crystal & symmetry & case & expt. & theory & remark & result \\
\hline
Co$_{4}$Ni$_{4}$As$_{3}$P & #107 & - & - & r²SCAN & - & calculated E$_{g}$ 0.00 eV \\
HP-Bi2O3 & P31c & -1.6% biaxial strain in the (10-10) plane & - & r²SCAN & without LO-TO splitting & top zone-centre optical mode 566 cm^-1 \\
β-tungsten & - & -0.5% [110] uniaxial strain & - & EAM (force field) & - & softest optical mode frequency at q = 0 (negative if unstable) 88.45 cm^-1 \\
BTe & P-3m1 & - & - & HSE06+D3(BJ) & - & calculated E$_{g}$ 2.28 eV \\
MgAl2O4 spinel & Fd-3m & -2.4% biaxial strain in the (111) plane & unstrained MgAl2O4 (Fd-3m): volume = 9.42 Å³/atom (diffraction) & PBEsol & - & volume 9.2 Å3/atom \\
Mg2ZnCdO4 & I-4 & - & - & MACE-MPA-0 (machine-learned potential) & - & bulk modulus B 101 GPa \\
LaRh$_{3}$Al$_{2}$ & #191 & - & - & rev-vdW-DF2 & - & softest optical mode frequency at q = 0 (negative if unstable) 29.57 cm^-1 \\
Sr$_{3}$Sb$_{2}$O$_{8}$ & #166 & - & - & PBEsol & - & average electron effective mass 0.36 m0 \\
ErSi$_{2}$ (erbium disilicide) & #141 & - & - & PET-OMat-S (machine-learned potential) & doubtful: it relaxed to a cell whose proportions differ from the given one's by over 8%; without LO-TO splitting & top zone-centre optical mode 410 cm^-1 \\
LuTaSe4 & P2/c & - & - & HSE06 & - & calculated E$_{g}$ 1.15 eV \\
LaH2Br & R-3m & at 6 GPa & - & PET-MAD-S 1.6+D3(BJ) (machine-learned potential) & without LO-TO splitting & top zone-centre optical mode 1205 cm^-1 \\
Rb$_{2}$PoI$_{6}$ & #87 & - & - & r²SCAN & - & heat of formation -1.12 eV/atom \\